Computed values

Ni3Fe [I4/mmm], Au substituting for Ni (site 1 of 2), 1 in 24; MACE-MPA-0 (machine-learned potential); substitution energy: 0.80 eV
chalcopyrite CuInSe2 (110) [I-42d], 6.2 Å thick layer; GGA-PBEsol; CBM depth below vacuum: 4.43 eV [experimental value: CuInSe2 (I-42d): electron affinity 4.58 eV]
B1 PbS; PET-OMat-S (machine-learned potential); formation energy: -0.55 eV atom⁻¹ [experimental value: formation enthalpy -100 kJ/mol, or -0.518 eV/atom (298 K)]
monoclinic GaAlO3 (100) [C2/m], 11.8 Å thick layer; HSE06@PBE; calculated VBM–CBM gap: 5.08 eV [experimental value: GaAlO3 (alloy, R-3c): band gap 6.45 eV (film, XPS energy-loss onset)]
MnFe, slab cut parallel to the (101) plane, film thickness ~8 Å, {111}-oriented with respect to the parent cubic axes, Pt in place of the outermost Mn; GGA-PBE (remark: doubtful: the cells may be in different spin or electronic states, so their differences needn't come from the stated change); magnetization M: 0.59 μ_B/atom
4H-SiC (10-10), H-passivated thin film, t = 8.0 Å; GGA-PBEsol; CBM depth below vacuum: 2.38 eV
orthorhombic InS (001), 3.9 Å thick layer; HSE; calculated E_g (direct): 2.321 eV [experimental value: bulk InS (Pnnm): smallest direct gap 2.44 eV (single crystal, 300 K, optical measurements)]
MgZnO2 [P4/mmm], neutral fluorine at an interstitial site, 32-site supercell, all Δμ = 0 relative to the elemental phases; r²SCAN (remark: doubtful: it includes the strain energy of another functional's geometry); ΔE_f: 1.80 eV
1T-HfS2 [P-3m1], sheet, 1 layer; GLLB-SC; calculated E_g (direct): 3.269 eV
B2 YAu (110) [Pm-3m], 5.1 Å thick layer; GGA-PBE; density of states within about 0.2 eV of the Fermi energy: 0.964 states/eV per atom
Pb6S5Se (10-10) [P-3m1], 3.6 Å thick layer; HSE06@PBE; calculated E_g (direct): 1.577 eV
C15 ScAl2, neutral aluminum on the scandium site, calculated in a cell of 24 atoms; GGA-PBEsol; mean outward NN displacement Δr around the defect: 0.008 Å; maximum change in position of a host atom: 0.107 Å
Ge3Si2C [Imm2], neutral missing carbon atom, calculated in a cell of 30 atoms; GGA-PBEsol; density of states within about 0.4 eV of the Fermi energy: 0.207 states/eV per atom
C [Fd-3m], substitutional oxygen atom, 1 in every 54 substituted; GGA-PBE; unit-cell parameter a: 3.588 Å; doped-site bond distance d_avg, averaged over the 4 nearest neighbours: 1.727 Å; lattice volume change on a per-atom basis: 1.358 %
Na5ReO6 [C2/m], Mg substituting for Na (site 1 of 3), 20% Mg; GGA-PBE; total magnetic moment per cell: 1 Bohr magnetons
Bi4PO4Cl [C2/m]; PBE+D3(BJ) (remark: doubtful: it includes the strain energy of another functional's geometry); formation energy: -0.98 eV atom⁻¹
TiTaCN (11-20) [R3m], 6.1 Å thick layer; GGA-PBEsol; average nearest-neighbor distance ⟨d_NN⟩: 2.047 Å; vertical distance between the film's topmost and bottommost nuclei: 4.665 Å; separation of the closest pair of atoms: 1.984 Å
anti-CdI2-type Ti2O (11-20), 5.9 Å thick layer; GGA-PBEsol; E_vac − E_F: 3.19 eV
Ga8Se7S, neutral gallium on the selenium site (site 3 of 3) in a sheet, calculated in a cell of 32 atoms; GGA-PBEsol (remark: doubtful); E_vac − E_F: 5.09 eV
Ti3Co4Al5 [Pm], neutral missing aluminum atom (site 2 of 5), calculated in a cell of 24 atoms; r²SCAN; density of states within about 0.4 eV of the Fermi energy: 0.650 states/eV per atom
WMoN2 [P3m1], neutral missing nitrogen atom (site 2 of 4), calculated in a cell of 32 atoms; GGA-PBE; density of states within about 0.4 eV of the Fermi energy: 0.409 states/eV per atom
Ni2AsBi (11-20) [P-6m2], 7.6 Å thick layer; GGA-PBEsol; E_vac − E_F: 4.58 eV
InTe [P-6m2], isolated sheet, 1 monolayer; HSE06@PBE; valence band maximum below the vacuum level: 5.80 eV
ThCu2Ge2 (100) [I4/mmm], 6.2 Å thick layer; r²SCAN (remark: doubtful: it includes the strain energy of another functional's geometry); surface energy per unit area: 1.56 J m-2
Cd2ZnS2Se (010) [Imm2], 12.2 Å thick layer; SCAN (remark: doubtful: it includes the strain energy of another functional's geometry); surface energy per unit area: 0.48 J m-2
TaSe2 [P6_3/mmc]; optB88-vdW (remark: doubtful: it includes the strain energy of another functional's geometry); formation energy: -0.82 eV atom⁻¹
RuRh (11-20) [R-3m], 8.0 Å thick layer; revPBE (remark: doubtful: it includes the strain energy of another functional's geometry); surface energy per unit area: 2.46 J m-2
TaWS4 [P-6m2], neutral missing sulfur atom (next to 3 Ta), calculated in a cell of 24 atoms; PBE+D3(BJ); mean outward NN displacement Δr around the defect: 0.142 Å; maximum change in position of a host atom: 0.300 Å
zinc-blende ZnO, oxygen-site nitrogen, x_N = 3.7%; r²SCAN; unit-cell parameter a: 4.563 Å; doped-site bond distance d_avg, averaged over the 4 nearest neighbours: 1.935 Å; lattice volume change on a per-atom basis: -0.057 %
GeSiC2 [R3m]; GGA-PBEsol; cell volume per atom: 11.1 Å³/atom
tetragonal zircon BiVO4 (110) [I4_1/amd], 10.3 Å thick layer; r²SCAN; calculated VBM–CBM gap: 2.78 eV
NbPt2 (010) [Immm], 8.0 Å thick layer; GGA-PBE; average nearest-neighbor distance ⟨d_NN⟩: 2.756 Å; vertical distance between the film's topmost and bottommost nuclei: 5.963 Å; separation of the closest pair of atoms: 2.721 Å